Computed values

DFT-PBE run on trigonal TiCuAl3 in P3m1, no. 156, (11-20) slab, d_slab = 8.3 Å finished: density of states within about 0.2 eV of the Fermi energy = 0.772 states/eV per atom
DFT-PBEsol run on tetragonal ordered Hg0.2Mg0.8Te in I-4, no. 82, (100) slab, d_slab = 15.3 Å finished: ionization potential = 5.57 eV
DFT-PBE run on 3R-copper scandium oxide, neutral Cu monovacancy, 28-atom supercell (remark: doubtful) finished: calculated maximum gap around the Fermi energy = 2.728 eV; vs experiment: undoped CuScO2 (3-layer polytype, R-3m): optical gap 3.88 eV (powder, UV-vis absorption spectra)
DFT (LDA) run on trigonal ordered W0.25Mo0.75Se0.5Te1.5 in P3m1, no. 156, Bi incorporated on the Mo sublattice (site 1 of 3), 1 of 9 replaced (remark: doubtful: it includes the strain energy of another functional's geometry) finished: ΔE_sub = 3.43 eV
DFT-PBE run on WGeSi, film with its surfaces parallel to the (110) planes, roughly 9 Å in thickness, outermost Ge sites occupied by C finished: average nearest-neighbor distance ⟨d_NN⟩ = 2.207 Å, thickness between the outermost atoms = 7.340 Å, shortest interatomic distance between a substituted site and the remainder of the film = 1.874 Å
DFT-PBEsol run on alpha-Zr in P63/mmc, (11-20) surface, 6.5 Å film finished: workfunction = 2.49 eV; vs experiment: Zr (P63/mmc): work function 4.05 eV (thermionic)
DFT (LDA) run on alpha-quartz germanium dioxide, (0001) slab, d_slab = 9.4 Å finished: average nearest-neighbor distance ⟨d_NN⟩ = 1.736 Å, vertical distance between the film's topmost and bottommost nuclei = 7.297 Å, minimum interatomic distance = 1.715 Å
DFT-PBEsol run on monoclinic BiSbSTe2 in Cm, no. 8, (010) slab, d_slab = 8.4 Å finished: γ_surf = 0.39 J m-2
DFT-PBE run on rhombohedral lanthanum aluminate finished: maximum zone-centre phonon frequency ω_max of the modelled cell = 727.2 cm⁻¹
DFT-HSE06 run on ordered In0.5Ga0.5S0.5Se0.5, Pb incorporated on the In sublattice in a sheet, 1 of 9 replaced (remark: doubtful: the step to a band edge, which was taken from another method's bands, may not hold here) finished: calculated gap between the highest occupied and lowest unoccupied levels = 0.400 eV
MACE-MPA-0+D3(BJ) (machine-learned potential) run on rhombohedral ordered Ge0.5Si0.5CrTe3 in R3, no. 146, free-standing 2D crystal, 2 layers thick finished: cleavage energy E_cl = 0.47 J m-2
PBE+D3(BJ)-ATM+SOC run on MgY in P-6m2, neutral Mg-on-Y antisite (next to 12 Y), 24-atom cell finished: density of states within about 0.4 eV of the Fermi energy = 1.120 states/eV per atom
DFT-PBE run on Ge5SiN8 in R-3m, neutral N vacancy (next to 4 Ge), 28-atom cell, from the pure elements (remark: doubtful: it includes the strain energy of another functional's geometry) finished: ΔE_f = 2.22 eV
PET-OMat-S (machine-learned potential) run on AlSc2N3 in C2/m finished: K_0 = 206 GPa
CHGNet 0.3.0 (machine-learned potential) run on wurtzite AlSb in P63mc, (11-20) surface, 8.8 Å film finished: γ_surf = 0.30 J m-2
PET-OMat-S (machine-learned potential) run on monoclinic PdNiSi2 in P21/m, no. 11, (010) slab, d_slab = 6.8 Å finished: γ_surf = 1.40 J m-2